Calculated properties

CaPtO₃ [R3̄] was studied in vdW-DF3-opt2 (remark: the crystal is unstable), where its energy cost of O₂ loss equals 1.70 eV per molecule.
Within DFT-PBE, barium monoferrite (BaFe₂O₄) [I4̄] is found to have a cell volume per atom of 17.4 Å3/atom. In the lab, BaFe2O4 (Cmc21) shows a volume of 15.40 Å³/atom (diffraction).
SrRh₆As₄ [P6̄m2] was studied in DFT (r2SCAN), where its magnetic moment per atom equals 0.00 μB per atom.
Within r²SCAN+U, K2Mn5F12 [R-3] is found to have a cell volume per atom of 13.5 Å3/atom.